DFT results

ScAlO3 perovskite (Pnma), (100) surface, 7.8 Å film by r2SCAN → theoretical minimum vertical band gap 3.761 eV
CaTl2Br4 (C2/m) by sX-LDA → theoretical minimum vertical band gap 3.984 eV
CaAuBiSe₃ (010) (P2₁/m, no. 11), 4.0 Å film by HSE06 → theoretical minimum vertical band gap 2.089 eV
Zn₅SSe₂Te₂ (100) (I4̄m2, no. 119), 6.1 Å film by r²SCAN+D4 → theoretical minimum vertical band gap 1.918 eV
LiScPdSn (F-43m), (110) surface, 4.6 Å film by r2SCAN → theoretical minimum vertical band gap 0.172 eV
Sb2SeTe2 (C2/m), sheet, 2 layers by LAK → theoretical minimum vertical band gap 0.665 eV; vs measured: bulk Sb2SeTe2 (alloy, R-3m): band gap = 0.42 eV (98 K, FTIR)
AuAsTe (001) (C2/m, no. 12), 6.6 Å film by HSE06 → theoretical minimum vertical band gap 1.592 eV
Mg2Zn2Se3Te (Cm), (010) surface, 4.2 Å film by HSE06 → theoretical minimum vertical band gap 3.632 eV
In₄AlP₂Sb₃ (010) (Imm2, no. 44), 8.8 Å film by HISS+SOC → theoretical minimum vertical band gap 1.205 eV
Sn₂Se₃ (010) (Pnma, no. 62), 8.0 Å film by r2SCAN (remark: doubtful: the cells may differ in a second way, such as a distortion that only some of them made, so their differences needn't come from the stated change) → theoretical minimum vertical band gap 1.941 eV
Ag3PSe4 (Pmn21) by HSE12 → theoretical minimum vertical band gap 1.895 eV
Hf₂TiO₆ (001) (P4₂/mnm, no. 136), 18.7 Å film by HISS → theoretical minimum vertical band gap 4.768 eV